DFT results

vdW-DF-C09 predicts that beta-dimagnesium silicide (+1% uniaxial strain along [111]) has an atomic volume of 21.7 Å^3/atom. Experiment gives unstrained Mg2Si (Fm-3m) a volume of 21.34 Å³/atom (diffraction).
LDA gives Cs2MoOF5 [I4mm] (-1.2% biaxial strain in the (001) plane) a net spin moment of 0.11 μB per atom.
PET-MAD-S 1.6 (machine-learned potential) gives Cu2SnO3 [Imm2] an atomic volume of 12.8 Å^3/atom.
PBEsol+DMFT gives MgYNi2P2 [P-3m1] a largest screened d-shell local moment in the paramagnetic phase of 0.047 μ_B, a largest unscreened (instantaneous) d-shell local moment of 0.939 μ_B and a quasiparticle mass enhancement of 1.183.
HSEsol gives ordered Ge0.125Si0.875 [P-4m2] (-4.5% uniaxial strain along [001]) a computed minimum vertical band gap of 0.537 eV.
GGA-PBEsol predicts that BaSrAsBr [R3m] has an electron effective mass of 0.58 m_0.
HSE predicts that Pb2GeSiTe8 [C2/m] has a heat of formation of 0.10 eV/atom.
PET-OMat-S+D3(BJ) (machine-learned potential) predicts that Ba3PtO4 [I4/mmm] (-1% biaxial strain in the (001) plane) has an atomic volume of 18.2 Å^3/atom.
GGA-PBEsol predicts that TiZn2Si [P4/mmm] (+1% biaxial strain in the (001) plane) has a computed VBM–CBM gap of 0.00 eV.
HSE gives ScZrAu6 [P4/mmm] (remark: doubtful: it includes the strain energy of another functional's geometry) a heat of formation of -0.33 eV/atom.
HSE predicts that Y2LiSn [P4/mmm] has a heat of formation of -0.52 eV/atom.
r²SCAN predicts that RbAgS [P6_3/mmc] has a mh* (harmonic average over directions) of 0.244 m_0.
GGA-PBEsol gives ordered Hg0.5Zn0.5O [C222] an atomic volume of 14.3 Å^3/atom.
HSE gives Cu2MgSiSe2Te2 [C2] a computed VBM–CBM gap of 1.80 eV.
M11-L gives Al3PAsSb [P3m1] (+2.4% biaxial strain in the (11-20) plane, other dimensions held) a computed VBM–CBM gap of 1.13 eV.
r²SCAN predicts that BaScGeF [P4/nmm] (remark: doubtful) has a direction-averaged optical dielectric constant of 8.008 and a polarization-averaged long-wavelength refractive index of 2.830.
optB88-vdW gives ordered Sn0.4Si0.1Ge0.5 [R3m] (remark: doubtful: it includes the strain energy of another functional's geometry) an alloy formation enthalpy from the R3m parent compounds Sn2Si3 and Sn2Ge3 of 4.786 meV per atom.
GFN1-xTB (tight binding) predicts that CuPt-ordered In0.5Al0.5P (-3% biaxial strain in the (0001) plane, other dimensions held) (remark: without LO-TO splitting) has an ω_max(Γ) of 412 cm^-1.
HSE gives SrCaAu2Ga2 [P-3m1] (-0.75% uniaxial strain along [1-100]) (remark: without LO-TO splitting) an ω_max(Γ) of 207 cm^-1.
GGA-PBEsol predicts that VNi2Al3 [P4/mmm] has an in-plane ρ0 × λ (⊥ c) of 13.57 10⁻¹⁶ Ω m², a ρλ product along [001] of 12.08 10⁻¹⁶ Ω m², a Poisson's ratio (Hill) of 0.294, a longitudinal sound velocity vl (polycrystalline) of 6.982 km s⁻¹, a polycrystalline transverse sound velocity of 3.774 km s⁻¹ and an elastic Debye temperature θD of 540.9 K.
LDA gives Mg3ZnO4 [Pm-3m] (at 20 GPa) an atomic volume of 8.4 Å^3/atom.
SevenNet-l3i5 (machine-learned potential) gives HfMoSi2C4 [P3m1] (+2% biaxial strain in the (0001) plane, other dimensions held) (remark: without LO-TO splitting) an ω_max(Γ) of 865 cm^-1.
AM05 gives Ni5Ag3 [Cmmm] (on the lattice of Pd5Ag3) a net spin moment of 0.35 μB per atom.
revTPSS predicts that Co4Al5Si3 [P-43m] has a computed VBM–CBM gap of 0.00 eV.
vdW-DF-C09 gives HfVS4 [P2/m] an atomic volume of 18.8 Å^3/atom.
GGA-PBEsol predicts that MgGaAlSeSTe2 [P1] has an atomic volume of 27.5 Å^3/atom.
HSE gives Sr2Zn3Al [P-6m2] an electronic density of states near the Fermi level (within about 0.2 eV) of 0.521 states/eV per atom.
WC predicts that InPO2S2 [P1] has a mh* (harmonic average over directions) of 1.128 m_0.
HSE gives Ca2Si [Fm-3m] (+3% uniaxial strain along [001]) a computed VBM–CBM gap of 0.95 eV. In the lab, unstrained Ca2Si (Pnma) shows a band gap of 0.9 eV (298 K, from conductivity slope or optical absorption edge, not stated which).
LDA predicts that TiRhAs [F-43m] has a lowest ω_opt(Γ) (< 0 if imaginary) of 224.4 cm^-1.
r²SCAN gives Ba4Zr3PbO12 [Im-3m] (+1.6% uniaxial strain along [111], other dimensions held) an E(ε) − E(0) of 3.127 meV per atom and a longitudinal stress in uniaxial tension (+) or compression (−) of 4.096 GPa.
PBEsol on HSE06 bands with spin–orbit coupling predicts that wurtsalt ZnZrN2 (-1.5% biaxial strain in the (0001) plane) has an electron mobility averaged over all directions at 300 K of 17.51 cm²/(V s), an electron mobility (strain-plane average, 300 K) of 22.37 cm²/(V s), an electron mobility perpendicular to the strained plane at 300 K of 7.786 cm²/(V s), a one-third of the trace of the hole mobility tensor at 300 K of 119.2 cm²/(V s), a 300 K average hole mobility in the plane of the applied strain of 148.6 cm²/(V s) and a 300 K hole mobility in the direction normal to the strained plane of 60.19 cm²/(V s).